First-principles data

formula & symmetry & system & theory & remark & result & experiment \\
\hline
rhombohedral manganese metasilicate & R-3, rhombohedral & - & r²SCAN & - & E_f -2.54 eV atom⁻¹ & MnSiO3 (P-1): formation enthalpy = -301.3 kcal/mol, or -2.613 eV/atom (291 K, crystalline) \\
ordered Hf0.5Zr0.5Se3 & - & 2D slab, +1% biaxial strain in its plane & PBE & doubtful & E_vac − E_CBM 4.86 eV & - \\
rhombohedral lead titanate & R3m, rhombohedral & +1% uniaxial strain along [0001] & PBEsol & - & E_strained − E_unstrained 0.557 meV atom⁻¹; uniaxial stress (tension positive) 1.746 GPa & - \\
Ge2Bi2Te5 & R3m & - & r2SCAN+rVV10 & doubtful: it includes the strain energy of another functional's geometry & E_f -0.14 eV atom⁻¹ & Ge2Bi2Te5 (P-3m1): formation enthalpy = -210 kJ/mol (powder, 298 K, EMF of concentration cells) \\
2H-molybdenum ditelluride & P63/mmc, hexagonal & +2% biaxial strain in the (0001) plane & GW (G₀W₀@LDA) & - & calculated min. direct gap 1.226 eV & MoTe2 (P63/mmc): smallest direct gap = 1.06 eV (roughly, as the A exciton's energy, at an unstated temperature, by spectroscopic ellipsometry, on exfoliated multilayer flakes) \\
tetragonal barium lead tin hydride Ba2PbSnH8 & P4mm, tetragonal & - & PBE+D3(BJ) & doubtful: the gap is so narrow that the bands may be crossed or inverted & calculated band-gap energy 0.08 eV & - \\
Ga2InB3As6 & P3m1 & - & rev-vdW-DF2 & - & volume per atom 17.4 Å3/atom & - \\
monoclinic ordered Si0.5Ge2.5N4 & Pm, monoclinic & +1.6% biaxial strain in the (001) plane, other dimensions held & r²SCAN & - & calculated min. direct gap 2.680 eV & - \\
orthorhombic AsFeO2S & Pmm2, orthorhombic & - & rev-vdW-DF2 & - & mass per unit volume 4.529 g/cm3; mean distance to the closest neighbouring atom 1.983 angstrom; length of lattice vector a 3.413 angstrom; b-axis lattice constant 4.221 angstrom; unit-cell edge length c 4.957 angstrom; avg. NN distance at the As site (8 neighbors) 2.648 angstrom & - \\
monoclinic intermetallic FeCo2 & C2/m, monoclinic & -1.5% biaxial strain in the (001) plane & PW91 & - & D(E) averaged from about 0.2 eV below to about 0.2 eV above EF 0.886 states/eV per atom; spin polarisation of the electronic states near the Fermi level -56.16 %; largest atomic spin magnetic moment 2.506 Bohr magnetons & - \\
monoclinic ordered GaP0.25Sb0.75 & Cm, monoclinic & - & r²SCAN & doubtful: it includes the strain energy of another functional's geometry & E_f -0.25 eV atom⁻¹ & - \\
tetragonal silver aluminum telluride & I-42d, tetragonal & - & PBEsol & - & volume per atom 29.8 Å3/atom & volume = 29.31 Å³/atom (diffraction) \\
orthorhombic GeSi2 & Imm2, orthorhombic & +1.6% biaxial strain in the (001) plane, other dimensions held & r²SCAN & without LO-TO splitting & top zone-centre optical mode 469 1/cm & - \\
Ti3V2N5 & Immm & -1% uniaxial strain along [100] & PET-MAD-S 1.6 (machine-learned potential) & - & volume per atom 9.1 Å3/atom & - \\
tetragonal sodium copper sulfide NaCuS & P4/nmm, tetragonal & +1% biaxial strain in the (001) plane & r²SCAN & - & calculated min. direct gap 0.820 eV & - \\
orthorhombic antimony selenide & Pnma, orthorhombic & -1% biaxial strain in the (100) plane & LDA & - & volume per atom 25.9 Å3/atom & unstrained Sb2Se3 (Pnma): volume = 27.09 Å³/atom (diffraction) \\